Calculated properties

SeO2 (space group P42/mbc) was studied in optB86b-vdW, where its calculated band gap Eg equals 3.32 eV.

In the lab, ZnGeAs2 (I-42d) shows a band gap of 1.15 eV (chalcopyrite, at Γ). chalcopyrite ZnGeAs₂ (space group I4̄2d) (single point on the r2SCAN geometry) was studied in r2SCAN's gap plus its shift to 300 K, by r2SCAN's harmonic phonons, and in part a learned potential's expansion of a structure that it relaxed and DFT didn't, where its calculated band gap Eg equals 0.48 eV.

rhombohedral CrF₃ (space group R3̄c) was studied in HSE06, where its calculated band gap Eg equals 5.22 eV.

In the lab, PtSe2 (1T, P-3m1) shows a band gap of 0.62 eV (film, bilayer, scanning tunneling spectroscopy). Within HSE06, trigonal PtSe₂ (space group P3̄m1) (after r2SCAN+rVV10 structural relaxation) (remark: it relaxed far from the starting structure) is found to have a calculated band gap Eg of 0.00 eV.

Within PBEsol, monoclinic Ba₂CuTeO₆ (space group C2/m) is found to have a calculated band gap Eg of 0.56 eV.

Experimentally, LiCl (Fm-3m) has a band gap of 9.4 eV. rock-salt LiCl (space group Fm-3m) was studied in AM05, where its calculated band gap Eg equals 6.31 eV.

tetragonal BaNd₂ZnO₅ (space group I4/mcm) was studied in HSEsol (remark: 4f levels left out), where its calculated band gap Eg equals 4.43 eV.

Within HSEsol, orthorhombic CsBi₃Se₅ (space group Pnma) is found to have a calculated band gap Eg of 1.42 eV.

Experiment gives Ag2MoO4 (Fd-3m) an optical gap of 3.38 eV (the highest of five samples, the lowest being 3.30 eV, at an unstated temperature, by diffuse reflectance, on a powder). Ag2MoO4 (space group Fd-3m) (on the r2SCAN structure) was studied in LC-ωPBE, where its calculated band gap Eg equals 9.05 eV.

In the lab, Li2In2GeS6 (Cc) shows a band gap of 3.45 eV (powder). Li2In2GeS6 (space group Cc) (on the r2SCAN structure) was studied in QSGW, where its calculated band gap Eg equals 4.31 eV.

In experiments on ZrSe2 (P-3m1), the band gap is 1.2 eV. Within revPBE, 1T-ZrSe₂ (remark: it relaxed far from the starting structure) is found to have a calculated band gap Eg of 0.58 eV.

Within HSE06, orthorhombic Ba₃Dy₂P₄S₁₆ (space group Pbcn) (single point on the r2SCAN geometry) (remark: 4f levels left out) is found to have a calculated band gap Eg of 3.39 eV.

Measurements on La4FeSb2S10 (phase not stated) find an optical gap of 1.0 eV. orthorhombic La₄FeSb₂S₁₀ (space group Pbcm) (single point on the r2SCAN geometry) was studied in B3LYP, where its calculated band gap Eg equals 2.31 eV.

In the lab, ZnAs (Pbca) shows a band gap of 0.9 eV (diffuse reflectance). orthorhombic ZnAs was studied in PBE+D3, where its calculated band gap Eg equals 0.26 eV.

Experimentally, MoN (P63mc) has a band gap of 0 eV (hexagonal, ordered, a metal, no gap). Within HSE06+D3, delta-MoN (space group P6₃mc) is found to have a calculated band gap Eg of 0.00 eV.

Experiment gives Ni3TeO6 (R3) a band gap of 2.6 eV (single crystal, optical transmittance). Within r2SCAN+DMFT at 600 K, paramagnetic, rhombohedral Ni₃TeO₆ (space group R3) (based on the r²SCAN + U crystal structure) is found to have a calculated band gap Eg of 3.10 eV.

When Bi12GeO20 (I23) is measured, the band gap is 3.25 eV (optical). Bi12GeO20 (space group I23) was studied in r2SCANh, where its calculated band gap Eg equals 3.65 eV.

Within PBE0, cubic BSb is found to have a calculated band gap Eg of 1.87 eV.

In experiments on CsYHgSe3 (Cmcm), the band gap is 2.54 eV (single crystal, (001) face, single-crystal optical absorption). orthorhombic CsYHgSe₃ (space group Cmcm) (after r2SCAN+rVV10 structural relaxation) was studied in HSE06, where its calculated band gap Eg equals 2.35 eV.

BaNiF4 (space group Cmc21) was studied in HSE06, where its calculated band gap Eg equals 6.23 eV.

As measured, MnO (Fm-3m) has a band gap of 3.6 eV (298 K). Within G₀W₀@r2SCAN, B1 MnO (based on the r²SCAN + U crystal structure) is found to have a calculated band gap Eg of 2.81 eV.

Measurements on RbCl (Fm-3m) find a band gap of 8.2 eV (rocksalt, 80 K, direct, Γ15(3/2)-Γ1 interband threshold, optical absorption). Within B3LYP, rock-salt RbCl (space group Fm-3m) is found to have a calculated band gap Eg of 6.33 eV.

In the lab, CaTiO3 (Pnma) shows a band gap of 3.4 eV (ceramic, approximate). Within HSE06, cubic CaTiO3 (space group Pm-3m) is found to have a calculated band gap Eg of 3.42 eV.

In the lab, Rh2O3 (R-3c) shows a band gap of 1.4 eV (I). corundum-type Rh₂O₃ (single point on the r2SCAN geometry) was studied in an optimally tuned hybrid with spin-orbit coupling, where its calculated band gap Eg equals 1.52 eV.